DFT-PBE predicts that SnSiO4 in P-421m has a calculated VBM–CBM gap of 1.8 eV.
DFT (LDA) gives TiSeTe in P$\bar{6}$m2 an enthalpy of formation of -0.8 eV/atom.
DFT (LDA) predicts that cadmium zinc sulfide (CdZnS$_2$) in P3m1 has a calculated VBM–CBM gap of 1.5 eV.
DFT-PBE predicts that yttrium manganese aluminum boride (Y$_2$Mn$_2$AlB$_2$) in C2/c has a mean atomic volume of 15 Å3/atom.
DFT-PBE gives TiSi in Cmmm an enthalpy of formation of -0.5 eV/atom. When TiSi (Pnma) is measured, the formation enthalpy is -145 kJ/mol (direct reaction calorimetry).
DFT-PBE predicts that marcasite-type RuAs2 in Pnnm has a G$_H$ of 105.2 GPa, a modulus of elasticity (Hill average) of 255.6 GPa, a Poisson's ratio (Hill) of 0.215, a longitudinal wave velocity of the polycrystalline aggregate of 6.000 km s⁻¹ and a polycrystalline transverse sound velocity of 3.615 km s⁻¹.
DFT-PBE gives zirconium niobium tungsten carbide (Zr$_2$NbWC$_4$) in C2/m (remark: doubtful: it includes the strain energy of another functional's geometry) an enthalpy of formation of -0.6 eV/atom.
PBE+D4 predicts that magnesium indium aluminum oxide (MgInAlO$_4$) in R3m has an electron effective mass of 0.31 m₀.
DFT-PBEsol gives TlIn2P3 in P3m1 an a-axis length of 4.188 angstrom, a c-axis length of 10.26 angstrom, a mass density of 5.617 g/cm3, a mean nearest-neighbour (NN) spacing of 2.554 angstrom, a min. P–1NN distance of 2.543 angstrom and a maximum distance from P to its first-shell neighbors of 2.598 angstrom.
AM05 predicts that antiperovskite ZnCo$_3$C (spins ferromagnetic) has a net spin moment of 0.1 Bohr magnetons per atom.
DFT-PBE gives Zn$_2$Ge$_2$AsP$_3$ in C2 a m$_h$* (harmonic average over directions) of 0.155 m₀.
DFT (LDA) gives copper zinc aluminum antimonide (CuZnAlSb$_2$) in Pmmm a DOS at the Fermi level of 0.393 states/eV per atom.
PBE+U predicts that europium molybdenum carbide (Eu$_3$MoC$_7$) in Cmcm has an enthalpy of formation of 0.3 eV/atom.
revTPSS gives the Ti-Ta-W-Mo compound TiTaWMo in Cmm2 (+0.8% biaxial strain in the (010) plane) a density of states within about 0.2 eV of the Fermi energy of 1.040 states/eV per atom.
SCAN predicts that tetragonal barium metatitanate in P4mm has a mean atomic volume of 13 Å3/atom. When it is measured, the volume is 12.85 Å³/atom (diffraction).
vdW-DF2 predicts that shandite-type Ni$_3$Sn$_2$S$_2$ in R$\bar{3}$m (+3% biaxial strain in the (11-20) plane) has a density of states within about 0.2 eV of the Fermi energy of 0.457 states/eV per atom, a strain-induced change in total energy of 6.651 meV per atom and an average in-plane stress (tensile positive) of 1.738 GPa.